Relaxed structures from a DFT study of interstitial W in YOF (R-3m)

They can include metastable forms and reference structures, such as a clean host or a free molecule. Learned potentials proposed many of the starting structures, and made any amorphous part.

A periodic cell (F22O22WY22, charge +4, atomic moments summing to 1.9 μB), relaxed in r2SCAN with forces of up to 0.17 eV/Å left:
67
Lattice="7.5924 -6.5752 0 -7.5924 -2.1917 6.2998 -1.8981 -7.6711 -6.2998" pbc="T T T"
F 0.011 -8.757 -5.617
Y 1.724 -9.978 -4.755
Y -1.918 -9.875 -4.551
Y 3.782 -13.159 -4.542
O -0.013 -10.973 -3.992
O 2.083 -7.78 -3.957
O -1.902 -7.669 -4.03
O 3.8 -10.751 -3.942
W 3.797 -8.767 -3.152
O 2.088 -9.753 -2.355
O 3.794 -6.782 -2.361
O -0.009 -13.131 -2.285
O -5.697 -9.87 -2.3
O -1.879 -9.873 -2.299
O 5.512 -9.753 -2.347
O -3.807 -6.615 -2.299
O -0.026 -6.555 -2.318
Y -3.789 -10.963 -1.775
Y 0.007 -10.955 -1.755
Y -5.746 -7.7 -1.751
Y -1.903 -7.71 -1.773
Y 0.001 -4.353 -1.727
Y 1.717 -7.559 -1.556
Y 3.794 -11.174 -1.546
Y 5.87 -7.557 -1.548
F 3.795 -8.758 -0.889
F -5.665 -12.066 -0.715
F -1.896 -12.03 -0.704
F 1.873 -12.034 -0.675
F -7.603 -8.767 -0.675
F -3.798 -8.796 -0.708
F 0.009 -8.794 -0.701
F -1.88 -5.473 -0.694
F 1.914 -5.462 -0.703
F -0.007 -2.201 -0.686
F -1.912 -14.264 0.698
F -0.006 -10.932 0.698
F -5.71 -7.676 0.691
F -1.87 -7.691 0.671
F 1.898 -7.695 0.7
F 5.666 -7.66 0.712
F -3.792 -4.353 0.705
F 0.014 -4.384 0.671
F 3.822 -4.398 0.682
F -3.793 -10.968 0.884
Y -3.792 -8.551 1.543
Y -1.715 -12.167 1.553
Y -7.591 -8.797 1.723
Y -1.844 -5.45 1.748
Y -0.004 -8.77 1.752
Y 3.792 -8.763 1.772
Y 1.887 -5.5 1.753
Y -5.687 -5.44 1.769
O 1.882 -9.852 2.295
O -7.564 -6.595 2.314
O 0.011 -6.595 2.282
O 3.79 -6.569 2.293
O -3.782 -6.535 2.295
O -1.893 -3.28 2.297
O -2.087 -9.972 2.351
O 0.015 -8.753 3.988
O -5.688 -5.481 4.025
O -1.889 -5.486 4.004
Y -3.78 -6.566 4.538
Y 0.013 -6.554 4.544
Y -5.671 -3.275 4.548
F -1.921 -7.657 5.614

A periodic cell (F44O44WY44, charge +4, atomic moments summing to 1.9 μB), relaxed in r2SCAN:
133
Lattice="-1.8981 -1.0959 12.5995 -11.3886 2.1917 -6.2998 3.7962 -10.9587 -6.2998" pbc="T T T"
O -7.599 -8.761 -10.324
O -5.71 -7.655 -8.622
O -7.613 -4.377 -8.609
Y -7.587 -8.751 -8.051
Y -3.835 -8.711 -8.075
Y -5.714 -5.482 -8.074
F -1.921 -9.829 -6.988
F -3.806 -6.594 -7.009
F -7.548 -6.544 -6.95
F -9.473 -3.239 -6.961
F -7.594 -8.764 -5.62
F -3.784 -8.759 -5.618
F 0.004 -8.784 -5.628
F -5.587 -5.465 -5.557
F -2.006 -5.483 -5.573
F -9.478 -5.448 -5.601
F -7.539 -2.091 -5.571
F -9.496 1.1 -5.629
Y -5.82 -3.346 -4.773
Y -3.793 -6.694 -4.602
Y -7.585 -6.571 -4.571
Y 0.011 -6.604 -4.557
Y -9.528 -3.274 -4.558
Y -7.706 0.07 -4.617
Y -1.871 -9.863 -4.54
Y 1.906 -9.829 -4.533
O -5.698 -7.69 -4.028
O -1.887 -7.684 -4.002
O 1.886 -7.659 -4.002
O -7.577 -4.35 -3.999
O -9.518 -1.084 -4.017
O -3.798 -3.988 -3.91
O -5.353 -1.295 -3.902
W -3.794 -2.199 -2.869
O -7.624 0.02 -2.367
O -5.691 -9.873 -2.322
O -1.88 -9.863 -2.302
O 1.919 -9.834 -2.28
O -3.795 -6.621 -2.342
O 0.009 -6.567 -2.271
O -7.581 -6.542 -2.3
O -9.495 -3.278 -2.284
O -11.399 0.01 -2.295
O -5.521 -3.193 -2.197
O -2.069 -3.199 -2.193
O -3.794 -0.193 -2.211
Y -5.727 -7.724 -1.751
Y -1.855 -7.725 -1.723
Y 1.914 -7.657 -1.715
Y -9.473 -7.607 -1.748
Y -7.61 -4.371 -1.726
Y 0.012 -4.395 -1.725
Y -9.553 -1.092 -1.737
Y -3.798 -4.662 -1.497
Y -1.666 -0.954 -1.512
Y -5.929 -0.95 -1.517
F -7.616 -8.778 -0.733
F -3.794 -8.803 -0.685
F 0.008 -8.808 -0.651
F -9.48 -5.459 -0.712
F -5.714 -5.505 -0.684
F -1.889 -5.525 -0.674
F -7.623 -2.176 -0.692
F -3.796 -2.184 -0.734
F 0.034 -2.182 -0.686
F -9.471 1.103 -0.708
F 0.047 -11.052 0.741
F -9.5 -7.652 0.661
F -5.709 -7.669 0.656
F -1.896 -7.69 0.702
F -7.598 -4.367 0.661
F -3.792 -4.392 0.721
F -0.028 -4.378 0.673
F -9.492 -1.101 0.669
F -5.692 -1.089 0.712
F -1.9 -1.089 0.712
Y -7.621 -8.741 1.702
Y -3.821 -8.744 1.716
Y 0.014 -8.736 1.741
Y -9.508 -5.473 1.723
Y -11.375 -2.191 1.722
Y -9.471 1.076 1.698
Y -5.727 -5.486 1.751
Y -1.886 -5.492 1.77
Y -7.611 -2.206 1.754
Y -3.798 -2.193 1.788
Y -0.016 -2.189 1.757
O -1.898 -9.887 2.298
O -5.723 -9.841 2.261
O 1.918 -9.837 2.279
O -7.613 -6.564 2.277
O -3.811 -6.581 2.28
O 0.007 -6.572 2.302
O -9.509 -3.28 2.285
O -5.699 -3.287 2.262
O -1.905 -3.288 2.296
O -11.376 0.004 2.261
O -7.581 -0.003 2.273
O -3.775 -0.002 2.299
O -3.794 -8.782 3.982
O -0.02 -8.762 4.013
O -5.709 -5.482 4.005
O -1.897 -5.494 4.005
O -11.418 -2.194 3.985
O -7.603 -2.197 4.008
O -3.805 -2.196 4.019
Y -3.809 -6.593 4.528
Y -9.516 -3.283 4.532
Y -5.708 -3.295 4.518
Y -1.897 -3.283 4.541
Y -11.343 -0.008 4.527
Y -7.594 0 4.521
Y -3.764 0.006 4.545
Y -1.906 -9.837 4.57
Y -0.013 -6.569 4.583
F 0.018 -10.927 5.608
F -1.947 -7.679 5.627
F -7.667 -4.419 5.575
F -3.748 -4.428 5.571
F -0.045 -4.359 5.628
F -9.515 -1.082 5.582
F -1.884 -1.082 5.596
F -5.693 -1.019 5.574
F -5.704 -3.281 6.797
F -0.026 -6.569 6.985
F -1.966 -3.202 7.023
F -7.645 -0.098 7.027
Y -3.678 -4.462 7.824
Y -5.697 -0.956 7.834
Y -1.799 -1.032 7.982
O -1.929 -5.475 8.599
O -4.139 -2.4 8.691
O -1.878 -1.074 10.229

A periodic cell (F44O44WY44, charge +2), relaxed in r2SCAN:
133
Lattice="-1.8981 -1.0959 12.5995 -11.3886 2.1917 -6.2998 3.7962 -10.9587 -6.2998" pbc="T T T"
O -7.596 -8.772 -10.316
O -5.702 -7.667 -8.601
O -7.589 -4.378 -8.584
Y -5.701 -5.488 -8.053
Y -7.594 -8.764 -8.032
Y -3.818 -8.733 -8.039
F -1.892 -9.85 -6.989
F -7.587 -6.575 -6.975
F -3.802 -6.566 -6.982
F -9.501 -3.273 -6.986
F -7.615 -8.779 -5.604
F 0.006 -8.776 -5.618
F -3.788 -8.75 -5.613
F -9.5 -5.472 -5.611
F -5.688 -5.485 -5.609
F -1.904 -5.493 -5.611
F -7.6 -2.18 -5.611
F -9.48 1.082 -5.614
Y -5.836 -3.368 -4.683
Y -5.691 -9.864 -4.584
Y -1.892 -9.854 -4.552
Y -7.609 -6.605 -4.569
Y -3.795 -6.585 -4.56
Y 0.022 -6.609 -4.561
Y -9.525 -3.282 -4.561
Y -7.597 0.007 -4.562
Y 1.905 -9.854 -4.548
O -5.694 -7.673 -4.018
O -1.894 -7.672 -4.005
O 1.906 -7.675 -4
O -7.636 -4.405 -3.995
O -3.797 -4.267 -3.958
O -5.592 -1.154 -3.96
O -9.488 -1.095 -4.008
W -3.796 -2.192 -3.151
O -5.687 -9.873 -2.307
O -1.89 -9.877 -2.286
O 1.905 -9.86 -2.285
O -7.584 -6.57 -2.293
O -3.794 -6.628 -2.305
O 0.002 -6.577 -2.282
O -9.49 -3.282 -2.283
O -5.591 -3.226 -2.342
O -2 -3.229 -2.342
O -3.795 -0.116 -2.343
O -11.393 0.003 -2.291
O -7.634 0.03 -2.306
Y -5.707 -7.704 -1.74
Y -1.877 -7.703 -1.727
Y 1.905 -7.668 -1.722
Y -9.474 -7.64 -1.732
Y -7.596 -4.38 -1.741
Y 0.005 -4.39 -1.739
Y -9.523 -1.093 -1.732
Y -3.796 -4.546 -1.619
Y -5.833 -1.01 -1.62
Y -1.757 -1.015 -1.618
F -3.794 -2.191 -0.859
F -7.583 -8.773 -0.689
F -3.795 -8.783 -0.683
F 0 -8.779 -0.678
F -9.467 -5.467 -0.696
F -5.703 -5.476 -0.694
F -1.89 -5.475 -0.689
F -7.591 -2.197 -0.692
F 0.007 -2.202 -0.69
F -9.497 1.107 -0.681
F 0.009 -10.96 0.692
F -9.496 -7.671 0.674
F -5.695 -7.658 0.677
F -1.899 -7.654 0.682
F -7.583 -4.376 0.678
F -3.799 -4.356 0.693
F -0.011 -4.381 0.682
F -9.48 -1.101 0.679
F -5.667 -1.108 0.692
F -1.918 -1.11 0.691
Y -7.599 -8.77 1.721
Y -3.817 -8.734 1.727
Y 0.013 -8.734 1.74
Y -9.489 -5.482 1.731
Y -5.714 -5.481 1.744
Y -11.356 -2.194 1.731
Y -7.598 -2.197 1.744
Y 0.009 -2.195 1.746
Y -1.895 -5.477 1.756
Y -3.792 -2.189 1.764
O -5.696 -9.86 2.281
O 1.89 -9.867 2.292
O -1.9 -9.81 2.304
O -7.6 -6.578 2.284
O -3.804 -6.561 2.285
O -0.008 -6.565 2.307
O -9.486 -3.29 2.29
O -5.695 -3.286 2.299
O -1.896 -3.287 2.294
O -11.388 -0.005 2.282
O -7.582 -0.001 2.276
O -3.789 0.002 2.294
O -3.801 -8.766 4.004
O 0 -8.765 4.017
O -5.701 -5.481 4.005
O -1.908 -5.478 4.023
O -11.391 -2.192 4.007
O -7.594 -2.192 4.004
O -3.795 -2.193 4
Y -5.698 -3.29 4.535
Y -7.595 -0.001 4.543
Y -1.899 -9.853 4.559
Y -3.803 -6.585 4.551
Y -0.003 -6.573 4.583
Y -9.5 -3.284 4.552
Y -1.893 -3.282 4.554
Y -11.354 -0.005 4.56
Y -3.776 0.002 4.555
F -0.006 -10.952 5.607
F -1.907 -7.689 5.612
F -7.573 -4.368 5.607
F -3.823 -4.372 5.607
F -0.009 -4.378 5.62
F -9.479 -1.098 5.616
F -5.691 -1.124 5.605
F -1.907 -1.103 5.62
F 0.006 -6.585 6.98
F -1.899 -3.281 6.99
F -7.601 -0.003 6.988
F -5.696 -3.289 7.156
Y -3.658 -4.469 7.918
Y -5.694 -0.932 7.917
Y -1.894 -1.099 8.04
O -1.856 -5.508 8.605
O -3.899 -2.253 8.64
O -1.854 -1.074 10.293

A periodic cell (F44O44WY44), relaxed in r2SCAN:
133
Lattice="-1.8981 -1.0959 12.5995 -11.3886 2.1917 -6.2998 3.7962 -10.9587 -6.2998" pbc="T T T"
O -7.571 -8.759 -10.279
O -5.685 -7.674 -8.586
O -7.613 -4.389 -8.617
Y -5.702 -5.489 -8.06
Y -7.587 -8.762 -8.017
Y -3.797 -8.757 -8.024
F -1.885 -9.841 -6.965
F -7.583 -6.568 -6.983
F -3.789 -6.568 -6.998
F -9.5 -3.276 -6.994
F -7.608 -8.763 -5.595
F -0.007 -8.772 -5.598
F -3.796 -8.739 -5.603
F -9.492 -5.484 -5.625
F -5.676 -5.492 -5.636
F -1.911 -5.5 -5.632
F -7.601 -2.169 -5.635
F -9.481 1.086 -5.602
Y -5.733 -3.309 -4.738
Y -5.71 -9.844 -4.566
Y -7.602 -6.584 -4.567
Y 0 -6.583 -4.573
Y -9.497 -3.287 -4.567
Y 1.906 -9.851 -4.536
Y -1.909 -9.832 -4.544
Y -3.799 -6.531 -4.536
Y -7.556 -0.019 -4.528
O -5.693 -7.652 -4.006
O 1.889 -7.666 -4.01
O -1.908 -7.641 -4.002
O -7.606 -4.391 -4.024
O -3.797 -4.293 -3.977
O -9.467 -1.1 -3.997
O -5.618 -1.14 -3.978
W -3.796 -2.19 -3.15
O -5.715 -9.846 -2.291
O -1.906 -9.833 -2.299
O 1.907 -9.848 -2.277
O -7.588 -6.565 -2.295
O -3.802 -6.587 -2.276
O -0.005 -6.561 -2.293
O -9.476 -3.289 -2.29
O -5.617 -3.241 -2.316
O -1.976 -3.241 -2.319
O -3.795 -0.09 -2.32
O -11.37 0 -2.277
O -7.602 0.01 -2.272
Y -7.558 -4.363 -1.768
Y -0.039 -4.363 -1.768
Y 0.006 -10.936 -1.731
Y -9.482 -7.661 -1.729
Y -5.702 -7.672 -1.733
Y -1.897 -7.664 -1.731
Y 1.892 -7.654 -1.735
Y -9.488 -1.098 -1.728
Y -3.795 -4.43 -1.563
Y -5.73 -1.068 -1.56
Y -1.859 -1.072 -1.558
F -7.592 -8.761 -0.671
F -3.8 -8.774 -0.681
F -0.007 -8.765 -0.684
F -9.475 -5.482 -0.7
F -5.718 -5.474 -0.669
F -1.87 -5.47 -0.67
F -7.599 -2.211 -0.668
F 0.009 -2.212 -0.66
F -9.493 1.109 -0.666
F -3.787 -2.164 -0.336
F 0.023 -10.963 0.672
F -9.501 -7.678 0.688
F -5.689 -7.67 0.687
F -1.895 -7.662 0.684
F -7.607 -4.388 0.687
F 0.004 -4.382 0.704
F -9.494 -1.088 0.684
F -3.777 -4.452 0.764
F -1.826 -1.061 0.78
F -5.758 -1.037 0.769
Y -7.587 -8.782 1.739
Y -3.798 -8.772 1.734
Y 0.007 -8.764 1.736
Y -9.496 -5.482 1.72
Y -5.701 -5.5 1.733
Y -11.392 -2.188 1.731
Y -7.616 -2.18 1.732
Y -1.878 -5.491 1.758
Y -3.778 -2.181 1.829
Y 0.027 -2.193 1.764
O -5.7 -3.288 2.234
O -5.69 -9.874 2.295
O -1.893 -9.851 2.279
O 1.894 -9.871 2.298
O -7.602 -6.588 2.28
O -3.789 -6.602 2.301
O 0.02 -6.59 2.295
O -9.51 -3.286 2.28
O -1.879 -3.291 2.323
O -11.403 0.002 2.293
O -7.623 0.027 2.3
O -3.795 0.016 2.319
O -3.787 -8.795 4.005
O -0.002 -8.785 4.009
O -5.696 -5.494 3.983
O -1.868 -5.504 4.003
O -11.413 -2.186 4.001
O -7.612 -2.186 3.979
O -3.791 -2.189 4.069
Y -1.896 -9.906 4.538
Y -3.785 -6.604 4.547
Y -9.518 -3.285 4.539
Y -5.713 -3.296 4.473
Y -7.613 0.014 4.545
Y 0.015 -6.592 4.57
Y -1.876 -3.297 4.571
Y -11.382 0 4.571
F -7.662 -4.415 5.524
F -3.735 -4.439 5.535
F -5.715 -1.022 5.537
F -0.018 -10.944 5.638
F -1.899 -7.699 5.605
F 0.003 -4.389 5.619
F -9.495 -1.096 5.599
F -1.883 -1.088 5.615
F -5.704 -3.305 6.638
F 0 -6.586 6.969
F -1.893 -3.266 6.97
F -7.622 -0.008 6.973
Y -3.761 -4.409 7.862
Y -5.696 -1.051 7.866
Y -1.932 -1.114 8.072
O -1.889 -5.487 8.575
O -3.873 -2.236 8.619
O -1.884 -1.087 10.327

A periodic cell (F44O44WY44, charge +1, atomic moments summing to 1 μB), relaxed in r2SCAN with forces of up to 0.11 eV/Å left:
133
Lattice="-1.8981 -1.0959 12.5995 -11.3886 2.1917 -6.2998 3.7962 -10.9587 -6.2998" pbc="T T T"
O -7.579 -8.762 -10.295
O -5.691 -7.671 -8.592
O -7.606 -4.388 -8.604
Y -5.701 -5.489 -8.057
Y -7.588 -8.765 -8.025
Y -3.806 -8.748 -8.032
F -1.892 -9.845 -6.973
F -7.587 -6.573 -6.98
F -3.794 -6.57 -6.988
F -9.504 -3.276 -6.991
F -7.608 -8.772 -5.602
F -0.003 -8.771 -5.611
F -3.796 -8.742 -5.607
F -9.489 -5.478 -5.614
F -5.685 -5.493 -5.625
F -1.904 -5.497 -5.626
F -7.604 -2.177 -5.626
F -9.476 1.084 -5.608
Y -5.783 -3.339 -4.72
Y -5.703 -9.852 -4.573
Y -7.605 -6.595 -4.566
Y -3.797 -6.55 -4.552
Y 0.01 -6.593 -4.567
Y -9.506 -3.286 -4.564
Y 1.905 -9.852 -4.542
Y -1.903 -9.839 -4.547
Y -7.57 -0.009 -4.55
O -5.691 -7.659 -4.011
O -1.904 -7.651 -4.005
O 1.895 -7.67 -4.007
O -7.607 -4.393 -4.006
O -3.797 -4.26 -3.988
O -5.587 -1.158 -3.991
O -9.473 -1.098 -4.002
W -3.796 -2.191 -3.148
O -5.705 -9.859 -2.298
O 1.908 -9.855 -2.283
O -1.897 -9.849 -2.296
O -7.587 -6.564 -2.293
O -3.799 -6.594 -2.293
O -0.004 -6.564 -2.29
O -9.479 -3.287 -2.288
O -5.587 -3.224 -2.308
O -2.004 -3.225 -2.309
O -3.795 -0.122 -2.312
O -11.379 0 -2.284
O -7.606 0.012 -2.293
Y -9.478 -7.651 -1.733
Y -5.705 -7.687 -1.737
Y -1.888 -7.681 -1.731
Y 1.896 -7.66 -1.731
Y -7.573 -4.369 -1.749
Y -0.022 -4.373 -1.75
Y -9.502 -1.096 -1.73
Y -3.796 -4.488 -1.584
Y -5.781 -1.04 -1.582
Y -1.81 -1.044 -1.58
F -7.594 -8.768 -0.685
F -3.799 -8.77 -0.686
F 0 -8.766 -0.682
F -9.474 -5.474 -0.696
F -5.712 -5.48 -0.679
F -1.88 -5.478 -0.675
F -7.599 -2.203 -0.677
F 0.011 -2.205 -0.673
F -9.488 1.103 -0.677
F -3.791 -2.179 -0.485
F 0.018 -10.957 0.679
F -9.496 -7.674 0.681
F -5.695 -7.67 0.682
F -1.895 -7.667 0.686
F -7.595 -4.383 0.682
F -3.79 -4.428 0.74
F 0 -4.382 0.692
F -9.492 -1.092 0.685
F -5.734 -1.063 0.743
F -1.851 -1.073 0.746
Y -7.59 -8.777 1.731
Y -3.806 -8.756 1.731
Y 0.01 -8.75 1.737
Y -9.495 -5.481 1.725
Y -5.707 -5.49 1.744
Y -11.377 -2.191 1.73
Y -7.606 -2.191 1.745
Y -1.886 -5.489 1.757
Y -3.79 -2.188 1.777
Y 0.021 -2.192 1.756
O -5.691 -9.873 2.29
O 1.893 -9.874 2.294
O -1.895 -9.843 2.294
O -7.603 -6.582 2.283
O -3.797 -6.588 2.295
O 0.011 -6.578 2.298
O -9.5 -3.287 2.285
O -5.7 -3.289 2.269
O -1.886 -3.291 2.301
O -11.399 0 2.289
O -7.608 0.015 2.291
O -3.794 0.01 2.301
O -3.791 -8.787 4.005
O -0.002 -8.779 4.011
O -5.696 -5.489 3.999
O -1.882 -5.494 4.009
O -11.406 -2.189 4.002
O -7.604 -2.188 3.999
O -3.791 -2.19 4.031
Y -3.791 -6.598 4.547
Y -9.512 -3.287 4.544
Y -5.7 -3.291 4.523
Y -7.605 0.011 4.543
Y -1.897 -9.886 4.552
Y 0.009 -6.586 4.573
Y -1.885 -3.288 4.555
Y -11.373 -0.001 4.565
Y -3.783 0.011 4.556
F -0.009 -10.945 5.624
F -1.899 -7.696 5.606
F -7.638 -4.405 5.554
F -3.757 -4.416 5.557
F 0.002 -4.387 5.615
F -9.491 -1.097 5.608
F -1.894 -1.096 5.617
F -5.7 -1.05 5.559
F -5.699 -3.298 6.785
F -0.003 -6.582 6.978
F -1.891 -3.275 6.976
F -7.611 0 6.975
Y -3.708 -4.439 7.882
Y -5.695 -0.99 7.883
Y -1.917 -1.11 8.049
O -1.884 -5.49 8.593
O -3.903 -2.254 8.608
O -1.884 -1.086 10.306

A periodic cell (F44O44WY44, charge +3, atomic moments summing to 1 μB), relaxed in r2SCAN:
133
Lattice="-1.8981 -1.0959 12.5995 -11.3886 2.1917 -6.2998 3.7962 -10.9587 -6.2998" pbc="T T T"
O -7.597 -8.774 -10.32
O -5.701 -7.669 -8.608
O -7.587 -4.377 -8.582
Y -5.702 -5.494 -8.064
Y -7.591 -8.764 -8.033
Y -3.82 -8.728 -8.044
F -1.879 -9.854 -7.003
F -7.581 -6.574 -6.969
F -3.804 -6.567 -6.982
F -9.498 -3.27 -6.981
F -7.614 -8.782 -5.602
F -3.779 -8.752 -5.617
F 0.009 -8.775 -5.619
F -9.5 -5.471 -5.603
F -5.681 -5.486 -5.602
F -1.917 -5.489 -5.598
F -7.597 -2.174 -5.605
F -9.482 1.077 -5.62
Y -5.89 -3.399 -4.728
Y -5.683 -9.871 -4.591
Y -1.886 -9.856 -4.55
Y -7.612 -6.619 -4.572
Y -3.792 -6.609 -4.569
Y 0.024 -6.615 -4.557
Y -9.542 -3.279 -4.558
Y -7.616 0.019 -4.572
Y 1.906 -9.849 -4.538
O -5.69 -7.677 -4.02
O -1.893 -7.675 -4.002
O 1.906 -7.674 -3.994
O -7.638 -4.405 -3.994
O -3.813 -4.218 -3.955
O -5.556 -1.191 -3.959
O -9.488 -1.093 -4.006
W -3.796 -2.192 -3.151
O -5.56 -3.208 -2.364
O -5.68 -9.874 -2.312
O -1.885 -9.88 -2.284
O 1.909 -9.859 -2.281
O -7.584 -6.567 -2.296
O -3.789 -6.619 -2.313
O 0.005 -6.578 -2.277
O -9.493 -3.283 -2.282
O -2.036 -3.193 -2.343
O -3.779 -0.165 -2.347
O -11.392 0.002 -2.29
O -7.622 0.027 -2.317
Y -5.706 -7.709 -1.743
Y -1.871 -7.711 -1.724
Y 1.91 -7.67 -1.716
Y -9.471 -7.628 -1.73
Y -7.615 -4.387 -1.73
Y 0.024 -4.402 -1.73
Y -9.527 -1.093 -1.73
Y -3.801 -4.568 -1.6
Y -5.849 -1.004 -1.604
Y -1.701 -0.985 -1.574
F -3.797 -2.193 -0.882
F -7.583 -8.776 -0.699
F -3.794 -8.784 -0.685
F 0.001 -8.785 -0.67
F -9.469 -5.465 -0.698
F -5.706 -5.463 -0.705
F -1.89 -5.465 -0.699
F -7.579 -2.204 -0.701
F 0.005 -2.209 -0.697
F -9.489 1.105 -0.686
F 0.013 -10.975 0.702
F -9.502 -7.673 0.667
F -5.695 -7.653 0.668
F -1.9 -7.654 0.683
F -7.585 -4.376 0.674
F -3.802 -4.352 0.687
F -0.013 -4.382 0.683
F -9.475 -1.105 0.674
F -5.661 -1.111 0.685
F -1.919 -1.112 0.686
Y -7.604 -8.769 1.713
Y -3.823 -8.727 1.722
Y 0.013 -8.729 1.741
Y -9.492 -5.483 1.731
Y -5.72 -5.482 1.744
Y -11.352 -2.195 1.728
Y -7.598 -2.199 1.745
Y -1.899 -5.476 1.759
Y -3.792 -2.19 1.774
Y 0.009 -2.196 1.754
O -5.699 -9.86 2.274
O 1.89 -9.871 2.294
O -1.904 -9.819 2.31
O -7.603 -6.579 2.279
O -3.808 -6.558 2.282
O -0.013 -6.564 2.311
O -9.487 -3.29 2.288
O -5.694 -3.287 2.296
O -1.897 -3.285 2.295
O -11.385 -0.005 2.28
O -7.576 -0.003 2.273
O -3.785 0.001 2.295
O -3.801 -8.764 4
O -0.003 -8.762 4.018
O -5.705 -5.481 4.003
O -1.914 -5.477 4.025
O -11.391 -2.194 4.005
O -7.593 -2.195 4.003
O -3.795 -2.194 4.002
Y -3.808 -6.582 4.549
Y -9.499 -3.283 4.543
Y -5.698 -3.291 4.525
Y -7.591 -0.004 4.539
Y -1.901 -9.83 4.567
Y -0.011 -6.568 4.589
Y -1.892 -3.281 4.553
Y -11.336 -0.009 4.556
Y -3.77 0.002 4.554
F -0.013 -10.953 5.6
F -1.915 -7.687 5.615
F -7.571 -4.368 5.61
F -3.828 -4.37 5.613
F -0.015 -4.375 5.624
F -9.477 -1.099 5.614
F -5.688 -1.128 5.611
F -1.905 -1.104 5.623
F -0.002 -6.584 6.985
F -1.911 -3.275 6.998
F -7.601 -0.014 6.998
F -5.692 -3.287 7.178
Y -3.641 -4.476 7.901
Y -5.689 -0.911 7.898
Y -1.875 -1.092 8.028
O -1.868 -5.506 8.615
O -3.93 -2.272 8.661
O -1.852 -1.075 10.291
